DFT results

* orthorhombic La3LuSe6 (space group Pnnm): PBE calculated least direct gap 0.48 eV [observed: band gap 1.26 eV (powder, diffuse reflectance)]
* orthorhombic CaNb2O6 (space group Pbcn): PBE+D3 formation energy -2.90 eV/atom [observed: formation enthalpy -2664 kJ/mol (powder, 298.15 K)]
* hexagonal SrIn2As2 (space group P63/mmc): r2SCAN bulk modulus 50 GPa
* cubic BaIrO3 (space group Pm-3m): rev-vdW-DF2 formation energy -1.68 eV/atom
* Pb2V2O5(SeO3)2 (space group P-1): PBE+D3 formation energy -1.58 eV/atom
* hexagonal W5B21 (space group P63/m): PBE0 (remark: perhaps far from converged in the k-mesh; in the model cell's axes, which needn't be the real crystal's) elastic constant C11 668 GPa, elastic constant C12 110 GPa, elastic constant C13 149 GPa, elastic constant C33 590 GPa, elastic constant C44 275 GPa, elastic constant C66 279 GPa
* portlandite (Ca(OH)2): revPBE isotropic shear modulus 11.8 GPa, isotropic Young's modulus 27.9 GPa, isotropic Poisson's ratio 0.180, elastic constant C11 82.6 GPa, elastic constant C12 23.6 GPa, elastic constant C13 0.1 GPa [observed: shear modulus 21.2 GPa (single crystal, Brillouin scattering), Young's modulus 52.2 GPa (single crystal, Brillouin scattering), Poisson's ratio 0.23 (single crystal, Brillouin scattering), C11 102.8 GPa (single crystal, Brillouin scattering), C12 30.2 GPa (single crystal, Brillouin scattering), C13 8.4 GPa (portlandite, single crystal, Brillouin spectroscopy)]
* hcp Tm (space group P63/mmc): r2SCAN lattice constant a 3.530 Å, lattice constant c 5.675 Å [observed: a = 3.53, c = 5.575 Å (hcp, 293 K)]
* cubic Laves phase LaPt2: revPBE formation energy -1.06 eV/atom
* NdScO3 (space group Pnma): vdW-DF2 isotropic shear modulus 78.9 GPa, isotropic Young's modulus 201 GPa, isotropic Poisson's ratio 0.276, elastic constant C11 255 GPa, elastic constant C12 100 GPa, elastic constant C13 107 GPa
* hexagonal GdRu2 (space group P63/mmc): vdW-DF-cx formation energy -0.24 eV/atom [observed: formation enthalpy -0.2249 eV/atom (powder, direct synthesis calorimetry)]
* danburite (CaSi2B2O8): PBE0 static dielectric constant 7.0 [observed: static permittivity 6.74 (by parallel-plate capacitance, on a single crystal)]
* C15 ScNi2: optB86b-vdW magnetic moment 0.00 μB/atom
* rock-salt SnTe (space group Fm-3m): PET-OMATPES (a learned potential that was trained on r2SCAN), at its own relaxed structure and not DFT's volume 32.4 Å³/atom [observed: volume 31.11 Å³/atom (diffraction)]
* β-SiC: BEEF-vdW formation energy -0.22 eV/atom [observed: formation enthalpy -62.7 kJ/mol, or -0.325 eV/atom (3C, 298 K)]
* CsBa2SnS4Cl (space group P21/c): r2SCANh calculated band gap 3.82 eV [observed: CsBa2SnS4Cl (α, monoclinic): band gap 2.6 eV]
* Ca2AlNbO6 (space group P21/c): PBE0 calculated band gap 5.95 eV
* pyrite-type PtSb2 (space group Pa-3): LDA elastic constant C33 251 GPa, elastic constant C44 53.4 GPa, elastic constant C66 53.4 GPa [observed: C44 59 GPa (pyrite, single crystal, 298 K, ultrasonic pulse-echo)]
* rhombohedral Tl3AsSe3 (space group R3m): PBEsol volume 27.8 Å³/atom [observed: volume 28.50 Å³/atom (diffraction)]
* cubic GaMo4S8 (space group F-43m): vdW-DF3-opt2 magnetic moment 0.08 μB/atom
* perovskite KNiF3: revPBE lattice constant a 4.124 Å [observed: a = 4.012 Å (perovskite, cubic or pseudocubic cell)]
* AlB2-type CrB2 (space group P6/mmm): B3LYP volume 8.1 Å³/atom [observed: volume 7.82 Å³/atom (diffraction)]
* cubic AlSb: r2SCAN+rVV10 TO phonon at Γ 317 cm⁻¹ [observed: zone-centre TO phonon 323 cm⁻¹]
* hexagonal Be (space group P63/mmc): optB86b-vdW bulk modulus 121 GPa [observed: bulk modulus 115 GPa (hcp, powder, 300 K, X-ray diffraction under compression)]
* spinel CdIn2O4 (space group Fd-3m): r2SCAN0 volume 13.6 Å³/atom [observed: volume 13.75 Å³/atom (diffraction)]
* Heusler Mn2VGa (space group Fm-3m): vdW-DF3-opt2 spin moment of Mn 1.31 μB, spin moment of V 0.67 μB [observed: ordered moment -1.28 μB (for Mn, 295 K, neutron diffraction at room temperature), ordered moment 0.7 μB (for V, with roughly 8% anti-site disorder, at 6 K, by neutron diffraction)]
* alunite (KAl3(SO4)2(OH)6): PBEsol longitudinal speed of sound 6.77 km/s, transverse speed of sound 4.23 km/s, Debye temperature 647 K
* B2 YIr (space group Pm-3m): MS2 formation energy -0.68 eV/atom [observed: formation enthalpy -132 kJ/mol (powder, direct synthesis calorimetry at 1473 K)]
* α-Sn (space group Fd-3m): optB86b-vdW volume 35.7 Å³/atom [observed: volume 34.19 Å³/atom (diffraction)]
* chalcopyrite CuGaS2: HSE06+D3 (remark: the highest polar mode's) TO phonon at Γ 385 cm⁻¹
* sinoite (Si2ON2): HSE06 calculated least direct gap 6.58 eV
* cubic LiIn (space group Fd-3m): PBE0 isotropic shear modulus 22.9 GPa, isotropic Young's modulus 58.1 GPa, isotropic Poisson's ratio 0.270, elastic constant C11 53.5 GPa, elastic constant C12 36.3 GPa, elastic constant C13 36.3 GPa [observed: C11 55.89 GPa (single crystal, 293 K, ultrasonic), C12 41.69 GPa (single crystal, 293 K, ultrasonic)]